First-principles data

1. B1 calcia: PBEsol (remark: doubtful) volume 13.6 Å³ per atom [experiment: volume 13.91 Å³/atom (diffraction)]